Calculated properties

With r²SCANh, we obtain for CuSiO₃·H₂O dioptase a Cu spin magnetic moment ms of 0.76 Bohr magnetons.

With optB86b-vdW, we obtain for monoclinic CuF2 (P21/c) a Cu spin magnetic moment ms of 0.61 Bohr magnetons. Experiment gives CuF2 (P21/c) an ordered moment of 0.75 μB (for Cu, at 1.9 K, by neutron diffraction, on a powder).

With r²SCAN+D4, we obtain for tolbachite (copper dichloride) a Cu spin magnetic moment ms of 0.57 Bohr magnetons. As measured, CuCl2 (C2/m) has an ordered moment of 0.5 μB (monoclinic layered, for Cu, 2 K, neutron powder diffraction).

With B3LYP, we obtain for BaHo2CuO5 (Pnma) (remark: 4f moments left out) a Cu spin magnetic moment ms of 0.67 Bohr magnetons.

With r²SCAN+U, we obtain for BaTm2CuO5 (Pnma) (remark: 4f moments left out) a Cu spin magnetic moment ms of 0.65 Bohr magnetons.

With SCAN, we obtain for monoclinic copper monoxide (C2/c) a Cu spin magnetic moment ms of 0.62 Bohr magnetons. In experiments on it, the ordered moment is 0.65 μB (for Cu).

With BLYP, we obtain for CuSO₄·5H₂O (P-1) a Cu spin magnetic moment ms of 0.68 Bohr magnetons.

Calculations on BaEr2CuO5 (Pnma) with r²SCAN0 (remark: 4f moments left out) yield a Cu spin magnetic moment ms of 0.75 Bohr magnetons.